Formula  Symmetry  Case  Method  Remark  Result  observed
beryllium mercury sulfide Be3HgS4  P-43m  -  PET-OMAD-S (machine-learned potential)  -  K_0 86 GPa  -
Hf3S3Se2Te  P3m1  under biaxial strain of +2.25% in the (0001) plane  rVV10  -  average DOS within approximately ±0.2 eV of the Fermi level 0.184 states/eV per atom; ΔE vs. the undeformed cell 9.885 meV/atom; mean in-plane stress σ_∥ (positive = tensile) 2.769 GPa  -
intermetallic TaNiCo4  F-43m  -  DFT-PBEsol  -  Debye temperature derived from elastic moduli 437.5 K  -
ditantalum silicide (Ta2Si)  I4/mcm  under biaxial strain of -1.2% in the (110) plane  PET-OMAD-S (machine-learned potential)  -  volume 16 Å3/atom  -
cubic Sr2Si  Fm-3m  +0.8% biaxial strain in the (001) plane  HSEsol  -  calculated lowest direct bandgap 0.719 eV  -
Au2SiTe3  Cmc21  -  rVV10  without LO-TO splitting  highest Γ-point phonon frequency 346 cm^-1  -
aluminium thiophosphate (AlPS4)  I-4  -  DFT-PBEsol  -  volume 22 Å3/atom  AlPS4 (P222): volume = 23.99 Å³/atom (diffraction)
PtK2F4Cl2  I4/mmm  -  optB88-vdW  doubtful  orientationally averaged effective hole mass (harmonic average) 2.122 m_e  -